Q: What does LDA give for Ta2VN3 [P63/mmc]?
A: The ΔEf is -1.38 eV/atom.

Task: estimate the PET-OMAD-S (machine-learned potential) result for MgSiN2 [P3m1].
Answer: average volume per atom 10.9 Å3/atom

Q: What does r²SCAN give for Ge2CSi5 [I-4]?
A: The maximum phonon frequency at Γ (simulation cell) is 686.5 cm-1 and the E_mix (ref. Ge3Si5 and C3Si5, both I-42m) is 64.78 meV/atom.

Q: What does PET-MAD-S 1.6 (machine-learned potential) give for SnHgBe2Te4 [No. 156]?
A: The frequency of the lowest Γ-point optical mode (negative values denote imaginary frequencies) is 16.26 cm-1.

Q: What does PBEsol0 give for Pb3SnO6 [R-3] (at 6 GPa)?
A: The theoretical Eg (direct) is 3.820 eV.

Task: estimate the LDA result for La2PdPtIn2Ga4 [No. 21].
Answer: theoretical bandgap energy 0.00 eV

Task: estimate the r²SCAN result for Ta2VCo [No. 71] (remark: doubtful).
Answer: mass per unit volume 13.10 g/cm³, mean nearest-neighbour distance 2.688 Å and average bond length from V to its 8 closest atoms 2.688 Å

Task: estimate the BEEF-vdW result for SrCaMg4Si2Sn2 [No. 38].
Answer: density of states N(E) averaged over approximately EF ± 0.2 eV 0.348 states/eV per atom

Task: estimate the PBEsol result for lead metaniobate [No. 12].
Answer: average volume per atom 14.7 Å3/atom
Measurements on PbNb2O6 (R3m) find a volume of 13.62 Å³/atom (diffraction).

Task: estimate the MACE-MPA-0 (machine-learned potential) result for BaLaMg2 [P4/mmm].
Answer: average volume per atom 35.1 Å3/atom

Task: estimate the PBEsol result for Mg3HfZr2N6 [No. 12].
Answer: ΔEf -1.51 eV/atom

Q: What does PBEsol give for zinc-blende gallium antimonide ((110) in-plane biaxial strain of -1.5%) (remark: without LO-TO splitting)?
A: The maximum zone-center phonon frequency (no LO-TO splitting) is 227 cm-1.
Measurements on GaSb (F-43m) find a highest zone-centre phonon of 226 cm⁻¹ (by Raman scattering, on a bulk sample).

Q: What does PBEsol give for Rb2AuBr3Cl [No. 38] (remark: without LO-TO splitting)?
A: The maximum zone-center phonon frequency (no LO-TO splitting) is 239 cm-1.

Q: What does PET-OMat-S (machine-learned potential) give for Ti4WZn3 [No. 123]?
A: The C44 is 70.05 GPa, the Poisson's ratio (Voigt–Reuss–Hill average) is 0.316, the polycrystalline P-wave velocity is 4.968 km s⁻¹, the S-wave velocity of the polycrystalline material is 2.576 km s⁻¹ and the Debye temperature from elastic wave velocities is 341.9 K.

Task: estimate the r²SCAN result for Hf3ON [R3m] (remark: doubtful: two programs disagree under PBEsol).
Answer: unit-cell edge length c 23.26 Å

Q: What does PET-OMAD-S (machine-learned potential) give for In2S2Te [No. 109]?
A: The average volume per atom is 30.9 Å3/atom.

Task: estimate the r²SCAN result for Ni8Sn [No. 139] (+3% biaxial strain parallel to (001), zero out-of-plane strain).
Answer: mean nearest-neighbour distance 2.482 Å, minimum first-shell coordination distance d_min of Ni 2.454 Å and longest Ni–X distance (X = first-shell neighbor) 2.717 Å

Task: estimate the r²SCAN result for TiCo5 [No. 65] (remark: doubtful).
Answer: net magnetic moment μ 1.15 μ_B/atom

Task: estimate the r²SCAN result for Sr2PtH4 [No. 139] ((001) in-plane biaxial strain of -2%).
Answer: frequency of the lowest Γ-point optical mode (negative values denote imaginary frequencies) 88.52 cm-1

Q: What does r²SCAN give for AlTi5 [No. 187] (pressurized to 10 GPa)?
A: The frequency of the lowest Γ-point optical mode (negative values denote imaginary frequencies) is 83.13 cm-1.

Q: What does HSE06 give for Na2ScMnSe4 [P2/m]?
A: The theoretical bandgap energy is 0.00 eV.

Task: estimate the LDA (VWN) result for Ti3FeAl4 [No. 123].
Answer: density of states N(E) averaged over approximately EF ± 0.2 eV 0.958 states/eV per atom

Q: What does PBEsol give for BaSrPtGa [No. 160] (pressurized to 2 GPa)?
A: The density of states N(E) averaged over approximately EF ± 0.2 eV is 0.929 states/eV per atom and the average vF is 3.010 10⁵ m/s.

Q: What does PBEsol give for MgPt3In2 [No. 164]?
A: The ΔEf is -0.56 eV/atom.